Calculated properties

At the GGA-PBEsol level, Zr3NiO [#63] shows a volume of 15.6 Å³/atom.
According to PET-OMat-S (machine-learned potential), CdCrRh2 [#123] has a shear modulus (Hill average) of 44.96 GPa, a Young's modulus (Hill average) of 118.8 GPa, an elastic constant C11 of 196.6 GPa, an elastic constant C12 of 25.06 GPa, an elastic constant C13 of 140.9 GPa and an elastic constant C33 of 208.2 GPa.
According to DFT-LDA, Ag6Pd [R-3] has a bulk modulus of 149 GPa.
At the MN12-L level, strontium metaniobate (SrNb2O6) [#162] shows a theoretical band gap of 4.63 eV. As measured, SrNb2O6 (P21/c) has a band gap of 4.18 eV (powder, UV-vis diffuse reflectance absorption edge).
According to r²SCAN, MgHg2STe2 [#8] has a volume of 31.3 Å³/atom.
At the MACE-MPA-0 (machine-learned potential) level, ordered In0.6Al0.4P0.6Sb0.4 [#44] shows a volume of 27.5 Å³/atom.
According to GGA-PBEsol, Pb3Zn2CdS3Se3 [#8] has a theoretical band gap of 0.96 eV.
At the HSE level, MgMn3SeTe3 [#38] (remark: not the ground state) shows a theoretical band gap of 1.79 eV.
At the GGA-PBEsol level, Zr5Al2Ge3 [#166] shows a density of states within about 0.2 eV of the Fermi level of 0.541 states/eV per atom.
According to HSE, ordered Hf0.25Zr0.75Sb0.5As0.5 [#156] has a shear modulus (Hill average) of 65.01 GPa, a Young's modulus (Hill average) of 164.9 GPa, an elastic constant C11 of 169.6 GPa, an elastic constant C12 of 81.39 GPa, an elastic constant C13 of 93.97 GPa and an elastic constant C33 of 192.7 GPa.
According to PBEsol+SOC, URuSn5 [#123] has a theoretical band gap of 0.00 eV.
At the GGA-PBEsol level, barium nickelate (BaNiO3) [#186] (+0.75% (0001) biaxial strain) shows a theoretical smallest direct gap of 1.226 eV.
At the mBJ level, NaAgTlAlS4 [#82] (using the CuAgTlAlS4 cell parameters) shows a hole mass (harmonic mean over directions) of 1.775 m_e.
According to r²SCAN, PtCuNi2Al4 [#38] has a volume of 12.7 Å³/atom.
At the GGA-PBEsol level, AgP3O8 [#12] shows a lowest optical phonon at the zone centre (negative if imaginary) of -66.32 cm⁻¹, a mean electronic relative permittivity of 2.970, an onset of strong absorption (10 per μm) of 5.899 eV, a reflectance at 589 nm of 7.950 %, a refractive index at 589 nm of 1.785 and an extinction coefficient at 589 nm of 0.000.
At the HSE level, triclinic magnesium pyrovanadate ([010] axis strained uniaxially by -1%) (remark: doubtful) shows a mean electron mass of 4.48 m_e.
According to MS-B86bl, InGa4Al2As7 [R3m] (remark: doubtful: it includes the strain energy of another functional's geometry) has an energy of formation of -0.37 eV/atom.
At the r2SCAN+D3(BJ) level, C6H15Cl3CuN2O [#33] (under 1 GPa pressure) shows a largest spin moment on one atom of 0.631 μB.
According to PBEsol+DMFT, LuNi5 [#191] ([0001] axis strained uniaxially by +2%) has a largest lasting moment of a d shell in the paramagnet of 0.181 μB, a largest instantaneous moment of a d shell of 1.033 μB and a mass enhancement of the quasiparticles of 1.784.
At the MACE-MPA-0 (machine-learned potential) level, TiSTe [I212121] (remark: without LO-TO splitting) shows a top optical phonon of 367 cm-1.
At the r²SCAN level, BaSrHgSi [F-43m] shows a bulk modulus of 35 GPa.
At the HSE level, MgIn2SnO6 [P-6m2] shows a theoretical smallest direct gap of 1.658 eV.
At the optB88-vdW level, anti-La2O3-type magnesium nitride (+1.5% (11-20) biaxial strain) shows a theoretical smallest direct gap of 1.529 eV. In experiments on unstrained Mg3N2 (anti-bixbyite, Ia-3), the band gap is 2.8 eV.
At the GGA-PBEsol level, K2InH5 [#123] shows an energy of formation of -0.07 eV/atom.
At the vdW-DF2 level, C2H4N2S2 [#14] (under 4 GPa pressure) (remark: doubtful) shows a mean electron mass of 2.35 m_e.
At the r²SCAN level, MnPt3 [#194] shows a volume of 15.0 Å³/atom. When MnPt3 (Pm-3m) is measured, the volume is 14.83 Å³/atom (diffraction).
At the HSE06+D3(BJ) level, VCdI4 [#12] shows a largest spin moment on one atom of 2.677 μB.
At the PET-OMat-S (machine-learned potential) level, NbMnFe [#74] shows a lowest optical phonon at the zone centre (negative if imaginary) of 109.9 cm⁻¹.
According to GGA-PBEsol, LaBiO4 [#15] ([010] axis strained uniaxially by +1%) has a volume of 14.7 Å³/atom.
At the r²SCAN level, Sr2Al2Se5 [#46] shows an energy of formation of -1.53 eV/atom.
At the PET-OMat-S (machine-learned potential) level, ordered Cs0.5Rb0.5VN2 [#216] (-1.2% (001) biaxial strain) shows an energy relative to the unstrained cell of 1.690 meV/atom and a mean in-plane stress, positive in tension of -1.276 GPa.
At the RPA@r2SCAN level, NiAuAgSn2 [#156] (remark: doubtful: it includes the strain energy of another functional's geometry) shows an energy of formation of 0.00 eV/atom.